PbCdSeTe in #160 was studied in DFT-PBE, where its volume per atom equals 29.3 Å³/atom. TaGeSi in #107 was studied in DFT-PBEsol, where its DOS at the Fermi level equals 0.282 states/eV per atom and its mean Fermi velocity ⟨v<sub>F</sub>⟩ equals 7.761 10⁵ m/s. PdNi6 in Immm (+0.8% biaxial strain in the (010) plane) was studied in revPBE, where its magnetic moment per atom equals 0.62 μB per atom. Within DFT-PBE, Ba<sub>2</sub>SnTiO<sub>6</sub> in #123 (pressurized to 8 GPa) is found to have a volume per atom of 13.2 Å³/atom. rock-salt LaS in #225 was studied in DFT-PBE, where its volume per atom equals 25.4 Å³/atom. In experiments on LaS (Fm-3m), the volume is 24.24 Å³/atom (diffraction). A sheet of InBiSTe2 was studied in DFT-PBEsol (remark: without LO-TO splitting), where its highest optical phonon frequency at Γ equals 225 cm-1. NbWMo<sub>2</sub>S<sub>8</sub> in #156 was studied in rev-vdW-DF2 (remark: doubtful), where its density of states within about 0.4 eV of the Fermi energy equals 0.185 states/eV per atom. Within CHGNet 0.3.0 (machine-learned potential), rock-salt InN in Fm-3m is found to have a Hill shear modulus of 34.47 GPa, a VRH Young's modulus of 92.67 GPa, an elastic stiffness constant C<sub>11</sub> of 133.3 GPa, an elastic stiffness constant C<sub>12</sub> of 81.96 GPa, an elastic stiffness constant C<sub>44</sub> of 41.97 GPa and an isotropic Poisson ratio (VRH) of 0.344. Within HSE03, a sheet of Bi2ScSbTe6 is found to have a calculated energy band gap of 1.23 eV. IrCuAl<sub>2</sub> in #65 was studied in DFT (LDA), where its density of states within about 0.4 eV of the Fermi energy equals 0.385 states/eV per atom. ScBi<sub>2</sub>FeO<sub>6</sub> in #146 ((0001) in-plane biaxial strain of +0.75%) was studied in PBEsol+U (remark: not the ground state), where its highest spin moment of any atom equals 4.240 μB. Within DFT-PBEsol, L12 Fe<sub>3</sub>Ni is found to have an elastic stiffness constant C<sub>12</sub> of 146.3 GPa, an elastic stiffness constant C<sub>44</sub> of 152.7 GPa, a highest spin moment of any atom of 1.820 μB, an isotropic Poisson ratio (VRH) of 0.269, a longitudinal wave velocity of the polycrystalline aggregate of 5.911 km s⁻¹ and a polycrystalline transverse sound velocity of 3.323 km s⁻¹. Within CHGNet 0.3.0 (machine-learned potential), SrCaO<sub>2</sub> in #166 (pressurized to 6 GPa) is found to have a lowest optical-branch frequency at the BZ center (negative for an imaginary mode) of 129.8 cm-1. Al<sub>2</sub>GeSiO<sub>7</sub> in #8 ((001) in-plane biaxial strain of -0.75%) was studied in HSE06@PBE, where its calculated energy band gap equals 5.60 eV. cubic NbC (pressurized to 4.5 GPa) was studied in RPBE (remark: without LO-TO splitting), where its highest optical phonon frequency at Γ equals 527 cm-1. In experiments on NbC (Fm-3m) at ambient pressure, the zone-centre TO phonon is 17 THz (zone-centre optical mode, TO and LO not distinguished). Within MACE-MPA-0 (machine-learned potential), ScBiAl<sub>2</sub>O<sub>6</sub> in #146 is found to have a Hill shear modulus of 86.04 GPa, a VRH Young's modulus of 216.3 GPa, an elastic stiffness constant C<sub>11</sub> of 320.6 GPa, an elastic stiffness constant C<sub>12</sub> of 135.1 GPa, an elastic stiffness constant C<sub>13</sub> of 66.20 GPa and an elastic stiffness constant C<sub>33</sub> of 211.4 GPa. LuF<sub>3</sub> in #164 ((0001) in-plane biaxial strain of +1.2%) was studied in DFT-PBE (remark: doubtful), where its m<sub>h</sub>* (harmonic average over directions) equals 2.401 m0. WO<sub>3</sub> in #63 ((010) in-plane biaxial strain of +1.6%) was studied in vdW-DF-cx (remark: doubtful), where its m<sub>h</sub>* (harmonic average over directions) equals 1.624 m0. Within PET-OMat-S (machine-learned potential), PtNi<sub>3</sub>Ge<sub>2</sub>Si<sub>2</sub> in #6 (uniaxial [001] strain of -4.5%, laterally clamped) is found to have a strain energy per atom of 16.71 meV per atom and a uniaxial stress σ (positive in tension) of -9.225 GPa. Ga<sub>3</sub>PAsSb in #44 (lattice fixed to that of In<sub>3</sub>PAsSb) was studied in DFT-PBEsol (remark: without LO-TO splitting), where its highest optical phonon frequency at Γ equals 256 cm-1. Within DFT (LDA), rutile SnO<sub>2</sub> in #136 ((110) in-plane biaxial strain of -2%) is found to have a strain energy per atom of 16.44 meV per atom and an avg. in-plane stress (+ = tension) of -11.73 GPa. CoAl<sub>4</sub> in #12 (pressurized to 10 GPa) was studied in MACE-MPA-0 (machine-learned potential), where its volume per atom equals 13.3 Å³/atom. Tl<sub>3</sub>VF<sub>8</sub> in #63 was studied in PBE+U, where its highest spin moment of any atom equals 0.000 μB. TiTaNbC3 in I4mm (+0.5% uniaxial strain along [110]) was studied in DFT-r2SCAN, where its volume per atom equals 10.9 Å³/atom. Within optB88-vdW, ScPb<sub>2</sub>SbO<sub>6</sub> in #123 is found to have an effective mass of electrons of 0.30 m0. Au4InGe in P-6m2 was studied in DFT-PBE, where its ΔH<sub>f</sub> equals 0.01 eV per atom. Within PET-OMat-S (machine-learned potential), β-Si<sub>3</sub>N<sub>4</sub> (ε_[1-100] = -2.4%, uniaxial) is found to have a volume per atom of 10.5 Å³/atom. Measurements on unstrained Si3N4 (P63/m) find a volume of 10.40 Å³/atom (295 K, diffraction). Within PET-OMat-S (machine-learned potential), Fe<sub>2</sub>GaP in #4 ((001) in-plane biaxial strain of +3%) is found to have a strain energy per atom of 13.87 meV per atom and an avg. in-plane stress (+ = tension) of 5.888 GPa. WMo2N3 in C2/m (C2/m order with 50% unlike pairs) was studied in DFT-r2SCAN, where its density of states within about 0.4 eV of the Fermi energy equals 0.444 states/eV per atom and its energy relative to the C2/m ordering with 33% unlike pairs equals -0.746 meV per atom. YNbCoAu in #38 (pressurized to 6 GPa) was studied in DFT (LDA), where its density of states within about 0.2 eV of the Fermi energy equals 0.515 states/eV per atom and its mean Fermi velocity ⟨v<sub>F</sub>⟩ equals 3.393 10⁵ m/s. Within PET-OMAD-S (machine-learned potential), Mg<sub>2</sub>HgSe<sub>2</sub>S in #36 is found to have a bulk modulus of 49 GPa. Mg<sub>2</sub>Zn<sub>2</sub>S<sub>3</sub>Se in #38 (under biaxial strain of +2% in the (100) plane, other dimensions fixed) was studied in DFT-PBE, where its effective mass of electrons equals 0.19 m0.